DFT results

We ran GFN1-xTB (tight binding) on B4N2AsP in P1 (uniaxial strain ∥ [001]: +1%) and found that its volume is 10 Å3/atom.
When GeSi2O6 in C2 is calculated with PW91, the volume is 13 Å3/atom.
We ran PBEsol on LaAgOS in P3m1 (uniaxial strain ∥ [1-100]: +2.4%) and found that its volume is 21 Å3/atom. In experiments on unstrained LaAgOS (P4/nmm), the volume is 18.53 Å³/atom (diffraction).
We ran SevenNet-0 (machine-learned potential) on MgLaAlO4 in I4mm and found that its volume is 13 Å3/atom.
We ran PBEsol on NiSbS2Te2 in P-6m2 and found that its volume is 22 Å3/atom.
When Cs2LiInCl6 in R-3m is calculated with PBE, the volume is 30 Å3/atom. Experiment gives it a volume of 28.02 Å³/atom (diffraction).
When LiPd4PBi2 in P4/mmm is calculated with PBEsol, the volume is 23 Å3/atom.
We ran PBEsol on ZrPtNi2Si4 in Pm and found that its volume is 14 Å3/atom.
When MnSnSe3 in R3 (uniaxial strain ∥ [0001]: +1%) is calculated with PBE, the volume is 25 Å3/atom.
When face-centered cubic Pt is calculated with rSCAN, the volume is 15 Å3/atom. In the lab, Pt (Fm-3m) shows a volume of 15.09 Å³/atom (diffraction).
We ran LAK on MnCo in P4/mmm (remark: doubtful) and found that its volume is 14 Å3/atom.
We ran MEAM (force field) on Fe4Co3Ni in Im-3m (+1% uniaxial strain along [111]) and found that its volume is 12 Å3/atom.